DFT results

Crystal	Space group	System	Theory	Remark	Result	expt.
In4NAs3	Pmm2	+1% biaxial strain in the (010) plane	CHGNet 0.3.0 (machine-learned potential)	-	volume 25.7 Å³/atom	-
ordered BiBr₁.₅I₁.₅	-	ultrathin sheet	PW91	doubtful	electron affinity 4.14 eV	-
beta′-MgAg	-	at 8 GPa	PBE	-	calculated band gap 0.00 eV	MgAg (Pm-3m) at ambient pressure: band gap = 0 eV (metallic, no gap)
MnCoNi₂	Pmmm	-	r2SCAN	-	magnetic moment 0.00 μB/atom	-
Nb₃P	I-42m	-	r2SCAN	doubtful: the average over energy may be far from the value at the Fermi level itself, and can even change the other way	density of states within about 0.4 eV of the Fermi level 0.781 states/eV per atom	-
Cu₄TiS₄	I-42m	-	MACE-MPA-0 (machine-learned potential)	-	volume 17.5 Å³/atom	-
InGa₂P₃	I-4m2	on the lattice of InGa2As3	PET-OMat-S (machine-learned potential)	-	elastic constant C44 42.65 GPa; Poisson's ratio (Hill average) 0.123; longitudinal speed of sound in a polycrystal 4.706 km/s; transverse speed of sound in a polycrystal 3.087 km/s; elastic Debye temperature 341.1 K	-
Ge	Cmcm	-	GFN1-xTB (tight binding)	-	volume 26.0 Å³/atom	Ge (Fd-3m): volume = 22.63 Å³/atom (298 K, diffraction)
tetragonal SiS₂	I-42d	-	r²SCAN+D3(BJ)	-	energy relative to the Ibam structure -0.360 meV/atom	-
Mg₂HgSTe₂	P3m1	-	PET-MAD-S 1.6 (machine-learned potential)	-	bulk modulus 42 GPa	-
PdS₂	Pbca	-2.4% biaxial strain in the (001) plane	PBE+D3(BJ)	-	lattice constant a 5.378 Å; lattice constant b 5.442 Å; lattice constant c 7.475 Å; density 5.178 g/cm³; mean distance to the nearest neighbour 2.155 Å; shortest distance from Pd to its first shell of neighbours 2.303 Å	PdS2 (Pbca): a = 5.46, b = 5.541, c = 7.531 Å (diffraction, on the paper's own axes); unstrained PdS2 (orthorhombic, Pbca): density = 4.71 g/cm³
Ti₃Nb₂N₅	R-3m	-1.2% biaxial strain in the (10-10) plane	PET-MAD-S 1.6 (machine-learned potential)	-	energy relative to the unstrained cell 3.511 meV/atom; mean in-plane stress, positive in tension -4.784 GPa	-
TiV2NbO8	Cmm2	-1% uniaxial strain along [001]	PET-OMat-S (machine-learned potential)	-	volume 11.0 Å³/atom	-
TiCo	R-3m	-	PBE	-	density 6.562 g/cm³; mean distance to the nearest neighbour 2.511 Å; lattice constant a 2.879 Å; lattice constant c 11.29 Å; shortest distance from Co to another atom 2.511 Å	-
MoTe₄Br	-	ultrathin sheet, +2% uniaxial strain in its plane, at right angles to a shortest lattice vector	PBEsol	-	energy relative to the unstrained cell -0.311 meV/atom; uniaxial stress, positive in tension 0.073 N/m	-
ordered Mg₀.₂₅Zn₀.₇₅O	Cm	-0.5% uniaxial strain along [001]	PBE	-	electron effective mass 0.21 m_e	-